DFT results

Within DFT (PBEsol), PtNiFe2B4 (space group Pm) (-1% biaxial strain parallel to (001)) is found to have a volume per atom of 8.4 Å³ per atom.
Within DFT (PBE), Co3Cu3Cd2N2 (space group P-4m2) (+1.6% biaxial strain in the (001) plane) is found to have a volume per atom of 12.1 Å³ per atom.
Within PET-OMat-S+D3(BJ) (machine-learned potential), trigonal Se (space group P3_221) (at p = 1 GPa) is found to have a volume per atom of 24.3 Å³ per atom. Experimentally, Se (P3221) at ambient pressure has a volume of 27.10 Å³/atom (diffraction).
ordered Sc0.5Ga0.5N (space group Fd-3m) was studied in DFT (PBEsol), where its volume per atom equals 10.3 Å³ per atom.
Within EAM (force field), CoPtFe6 (space group P4/mmm) (-1.5% biaxial strain parallel to (110)) is found to have a volume per atom of 11.4 Å³ per atom.
fluorite-type CoSi2 was studied in r2SCAN meta-GGA, where its volume per atom equals 12.5 Å³ per atom. When it is measured, the volume is 12.87 Å³/atom (diffraction).
Within DFT (PBEsol), Y2Mn2O7 (space group Fd-3m) (spins alternating (001) planes) is found to have a volume per atom of 10.9 Å³ per atom. Experimentally, Y2Mn2O7 (Fd-3m) has a volume of 11.06 Å³/atom (298 K, diffraction).
Within DFT-LDA, ordered Hf0.5Zr0.5NiSn (space group R3m) (ε_[0001] = +1%, uniaxial) is found to have a volume per atom of 18.0 Å³ per atom.
ordered Cd0.25Zn0.75O (space group Cm) (+2% biaxial strain parallel to (100)) was studied in MACE-MPA-0 (machine-learned potential), where its volume per atom equals 13.7 Å³ per atom.
Within MEAM (force field), Ni6FeMn (space group P4/mmm) (ε_[001] = +1.2%, uniaxial) is found to have a volume per atom of 11.3 Å³ per atom.
Within PET-OMat-S (machine-learned potential), ordered PtNiSi0.5Ge1.5 (space group Pm) (ε_[010] = +3.6%, uniaxial) is found to have a volume per atom of 15.2 Å³ per atom.
In3P2As (space group P3m1) was studied in SCAN, where its volume per atom equals 26.4 Å³ per atom.
HfN (space group P6_3/mmc) (at p = 5 GPa) was studied in LAK, where its volume per atom equals 11.6 Å³ per atom. In experiments on HfN (Fm-3m) at ambient pressure, the volume is 11.53 Å³/atom (diffraction).
Within DFT (PBE), Zn5CdO6 (space group Cm) (+1.6% biaxial strain parallel to (100)) is found to have a volume per atom of 13.2 Å³ per atom.
W3CsCl9 (space group P-3) was studied in r2SCAN meta-GGA, where its volume per atom equals 26.7 Å³ per atom.
Al4Ni11Co4Mn (space group P4/mmm) was studied in DFT (PBE), where its volume per atom equals 11.3 Å³ per atom.